With r2SCAN, we obtain for CrCoPt₆ (P4mm) (remark: doubtful) a c lattice constant of 7.769 angstrom.

With HSE06, we obtain for K₂AgAuTe₂ (P-6m2) a mean atomic volume of 32.2 Å^3/atom.

Calculations on Ba₈LaYS₁₀ (P4) with PBEsol yield an E_f of -2.12 eV atom⁻¹.

Experimentally, unstrained ScN (Fm-3m) has a volume of 10.94 Å³/atom (diffraction). With PBEsol, we obtain for B1 scandium mononitride (+0.75% biaxial strain parallel to (110)) a mean atomic volume of 11.3 Å^3/atom.

With GFN1-xTB (tight binding), we obtain for GeSi₁₀C₅ (P3m1) (16 GPa) a N(E) within ~0.4 eV of E_F of 0.269 states/eV per atom.

With evGW@r²SCAN, we obtain for Li₂MoTe₄ (I-42m) a computed minimum vertical band gap of 1.905 eV.

With r2SCAN, we obtain for Pb₃SnCd₂S₆ (P-3m1) a hole effective mass m_h* harmonically averaged over directions of 1.752 m0.

Calculations on TiVGe₂Si₂ (F222) with PET-OMat-S (machine-learned potential) yield a mean atomic volume of 14.5 Å^3/atom.